First-principles data

Crystal; Symmetry; Case; experiment; Theory; Remark; Highest zone-center phonon [cm-1]
MoCr2Al; Fm-3m, cubic; -; -; AM05; without LO-TO splitting; 360
ordered CaIn1.5Ga0.5Te4; Pm, monoclinic; +1.2% biaxial strain in the (010) plane; -; GGA-PBEsol; without LO-TO splitting; 209
SrLaZn2Sb2; P-3m1, trigonal; -; -; GGA-PBEsol; without LO-TO splitting; 197
ordered Mg0.6Zn0.4Te; I-4m2, tetragonal; +1.5% uniaxial strain along [001]; -; GGA-PBEsol; without LO-TO splitting; 296
Na3InI2Cl4; P-1, triclinic; +3% biaxial strain in the (001) plane, other dimensions held; -; HSE; without LO-TO splitting; 214
W4Rh; I4/m, tetragonal; -; -; SevenNet-l3i5 (machine-learned potential); without LO-TO splitting; 191
T′-lanthanum copper oxide; -; -2.25% biaxial strain in the (100) plane; unstrained La2CuO4 (Cmce): highest zone-centre phonon = 684 cm⁻¹ (10 K, infrared reflectance with Kramers-Kronig analysis); r²SCAN; without LO-TO splitting; 505
HfTiMoCu; P4mm, tetragonal; on the lattice of HfTiMoPd; -; HSE; without LO-TO splitting; 260